Calculated properties

Task: estimate the DFT-r2SCAN result for RbAsF6 in R-3, no. 148.
Answer: total (electronic + ionic) dielectric constant 4.6

Q: What does DFT-PBEsol give for rutile-type CaBr2 in P42/mnm, no. 136 (under uniaxial strain of +2% in the [110] direction, other dimensions fixed)?
A: The total (electronic + ionic) dielectric constant is 7.8.

Task: estimate the r2SCAN+D3(BJ) result for YPaO4 in I41/amd, no. 141 (+4.5% biaxial strain parallel to (001)).
Answer: total (electronic + ionic) dielectric constant 30.2

Q: What does DFT-PBE give for SnSiO4 in C2, no. 5?
A: The total (electronic + ionic) dielectric constant is 5.3.

Task: estimate the DFT-PBEsol result for Zr3N4 in I-43d.
Answer: total (electronic + ionic) dielectric constant 18.7
As measured, Zr3N4 (amorphous) has a static permittivity of 36 (film, grown by atomic layer deposition).

Q: What does DFT-PBEsol give for InAlN2 in P3m1, no. 156 (-4.5% uniaxial deformation along [0001]) (remark: doubtful)?
A: The total (electronic + ionic) dielectric constant is 10.6.

Task: estimate the DFT-PBEsol result for Mg3CdS4 in P-43m, no. 215 (-4.5% biaxial strain in (111), no Poisson relaxation).
Answer: total (electronic + ionic) dielectric constant 6.7

Task: estimate the PBE+D3(BJ) result for HAlO2 in Cmc21, no. 36 (+0.8% biaxial strain parallel to (010)).
Answer: total (electronic + ionic) dielectric constant 7.9

Task: estimate the DFT-PBE result for MgO in Fm-3m, no. 225 (+2.4% biaxial strain parallel to (001)).
Answer: total (electronic + ionic) dielectric constant 12.8
Experimentally, unstrained MgO (Fm-3m) has a static permittivity of 9.8 (at 10 GHz).

Q: What does DFT-PBEsol give for InAlP2 in P-4m2, no. 115 (-1% biaxial strain parallel to (001))?
A: The total (electronic + ionic) dielectric constant is 12.0.

Q: What does PBEsol+D3(BJ) give for rock-salt NaBr in Fm-3m?
A: The total (electronic + ionic) dielectric constant is 5.8.
In experiments on it, the static permittivity is 6.

Task: estimate the DFT-PBE result for α-quartz GeO2.
Answer: total (electronic + ionic) dielectric constant 6.4
When GeO2 (phase not stated) is measured, the static permittivity is 7.44 (in the basal plane, 298 K, infrared).

Task: estimate the DFT-PBEsol result for Sr2SnTiO6 in I4/m, no. 87 (-0.5% biaxial strain parallel to (100)).
Answer: total (electronic + ionic) dielectric constant 30.0

Task: estimate the DFT-r2SCAN result for anti-CdCl2-type Cs2O in R-3m, no. 166.
Answer: total (electronic + ionic) dielectric constant 11.2

Q: What does PBEsol+D4 give for rock-salt CaO in Fm-3m (+3% biaxial strain in the (001) plane)?
A: The total (electronic + ionic) dielectric constant is 19.6.
Measurements on unstrained CaO (Fm-3m) find a static permittivity of 12.01 (273 K, at 1 kHz and 10 kHz, capacitance).

Task: estimate the DFT-PBEsol result for calcite-type ZnCO3 (-2.4% uniaxial deformation along [0001]).
Answer: total (electronic + ionic) dielectric constant 10.0
Experimentally, unstrained ZnCO3 (R-3c) has a static permittivity of 9.58 (powder, coaxial line at 900 MHz).

Q: What does DFT-PBEsol give for B3NP2 in Imm2 (remark: doubtful)?
A: The total (electronic + ionic) dielectric constant is 9.8.

Task: estimate the PBE+D3(BJ) result for WMoS2Se2 in Cm, no. 8 (+1.2% shear, axes [010] and [001]).
Answer: total (electronic + ionic) dielectric constant 13.6

Q: What does PBE+D3(BJ) give for MgZnO2 in Pmma, no. 51 (-2% biaxial strain parallel to (100))?
A: The total (electronic + ionic) dielectric constant is 22.7.

Task: estimate the DFT-r2SCAN result for cubic BaZrO3 in Pm-3m (started as P4mm).
Answer: total (electronic + ionic) dielectric constant 53.8
As measured, it has a static permittivity of 40 (ceramic, at 7 GHz).

Q: What does revPBE+D3(BJ) give for anatase-type SnO2 (-1.2% biaxial strain parallel to (001))?
A: The total (electronic + ionic) dielectric constant is 9.8.
Experiment gives unstrained SnO2 (cassiterite, P42/mnm) a static permittivity of 13 (natural mineral grains).

Task: estimate the DFT-PBE result for BeZnO2 in P3m1, no. 156 (+0.75% biaxial strain parallel to (0001)).
Answer: total (electronic + ionic) dielectric constant 10.8

Task: estimate the DFT-PBEsol result for orthorhombic ZnGeN2 in Pna21, no. 33.
Answer: total (electronic + ionic) dielectric constant 10.5

Task: estimate the PBE+D3(BJ) result for CaMgNH in I41md.
Answer: total (electronic + ionic) dielectric constant 30.0